Compound & Symmetry & Theory & Result & measured \\
\hline
Y$_{6}$CTe$_{3}$S$_{2}$ & C2/m, monoclinic & r2SCAN meta-GGA & DOS at E$_{F}$ 0.40 per eV per atom & - \\
Ca$_{3}$Ge$_{2}$As$_{4}$ & P2$_{1}$/c, monoclinic & r2SCAN meta-GGA & ⟨V$_{Bader}$⟩(Ca) 14.6 Å^3; ⟨V$_{Bader}$⟩(Ge) 18.4 Å^3; ⟨V$_{Bader}$⟩(As) 35.2 Å^3 & - \\
La$_{9}$ScSn$_{2}$ & P4/mmm, tetragonal & r2SCAN meta-GGA & volume per atom 33 Å³ per atom & - \\
La5Ge2Bi & I4/mcm & r2SCAN meta-GGA & saturation magnetisation μ_0M_s 0.17 T; degree of spin polarisation at the Fermi energy 52 % & - \\
Ce3BiO4Cl4 & Pmm2 & r2SCAN+U shifted to the HSE06 gap & real part of the refractive index for E ∥ a at 589 nm 2.05; n$_{b}$(589 nm) 2.05; refractive index n$_{c}$ at 589 nm 2.00 & - \\
Na$_{3}$AmBr$_{6}$ & R3, rhombohedral & r2SCAN+rVV10 & valence-band hole effective mass within the ab plane 12 m_e; hole eff. mass (c direction) 6.2 m_e & - \\
Y5Ru2Te2 & Cmce & r2SCAN+rVV10 & 4d-projected local density of states at the Fermi level per eV per yttrium atom 0.43; 4d-projected local density of states at the Fermi level per eV per ruthenium atom 0.40; 5s-projected local density of states at the Fermi level per eV per tellurium atom 0.008; 5p-projected local density of states at the Fermi level per eV per tellurium atom 0.063 & - \\
Mg2ZnAs2 & Ibam & r2SCAN meta-GGA & CBM effective mass 0.27 m_e & - \\
K4W2O6S2·3H2O & C2/c & r2SCAN meta-GGA & cohesive energy including spin-orbit coupling 4.46 eV/atom & - \\
bcc Mo & - & r2SCAN meta-GGA & stiffness coefficient c$_{11}$ 495 GPa; stiffness coefficient c$_{12}$ 163 GPa; stiffness coefficient c$_{44}$ 106 GPa & C11 = 463.7 GPa (single crystal, 273 K), C12 = 172 GPa (bcc, single crystal, 300 K, adiabatic), C44 = 109 GPa (body-centered cubic, quoted earlier experiment) \\
K8Sb2Se & Immm & r2SCAN+rVV10 & hole effective mass along the a axis 1.5 m_e; hole eff. mass (c direction) 4.7 m_e; hole effective mass along [010] 6.1 m_e & - \\
Sm$_{2}$Rh$_{3}$Ge & R-3m, rhombohedral & r2SCAN meta-GGA & stiffness coefficient c$_{11}$ 233 GPa; stiffness coefficient c$_{12}$ 75.9 GPa; stiffness coefficient c$_{13}$ 104 GPa; stiffness coefficient c$_{33}$ 266 GPa; stiffness coefficient c$_{44}$ 26.5 GPa; stiffness coefficient c$_{14}$ 3.1 GPa & - \\
SrHf$_{15}$O$_{31}$ & P1, triclinic & r2SCAN shifted to the HSE06 gap & direct-transition absorption onset at α = 1 × 10⁴ cm⁻¹ 5.10 eV; calculated E$_{onset}$ − E$_{g}$ 0.29 eV; direct-transition absorption onset at α = 10 × 10⁴ cm⁻¹ 6.40 eV; direct-transition absorption coefficient α(589 nm) 0.00 per μm; ideal solar cell efficiency η (thickness L = 0.5 μm, direct absorption) 0.0 % & - \\
AgAuSe & Cc, monoclinic & r2SCAN+rVV10 & 4d orbital population per Ag atom (occupied states) 9.9; Ag 4d-band center vs. VBM (occupied states) -3.44 eV; 5d orbital population per Au atom (occupied states) 9.6; Au 5d-band center vs. VBM (occupied states) -3.45 eV; 4p orbital population per Se atom (occupied states) 4.7; Se 4p-band center vs. VBM (occupied states) -3.07 eV & - \\
alpha-OsP$_{4}$ & P2$_{1}$/c, monoclinic & r2SCAN meta-GGA & stiffness coefficient c$_{44}$ 152 GPa; stiffness coefficient c$_{55}$ 148 GPa; stiffness coefficient c$_{66}$ 155 GPa; stiffness coefficient c$_{15}$ 6.2 GPa; stiffness coefficient c$_{25}$ 20.1 GPa; stiffness coefficient c$_{35}$ -27.2 GPa & - \\
SrCrOsO$_{6}$ & P312, trigonal & r2SCAN meta-GGA & distance between the nearest osmium and oxygen atoms 1.90 Å; distance between the nearest chromium and oxygen atoms 1.92 Å; distance between the nearest strontium and oxygen atoms 2.54 Å & - \\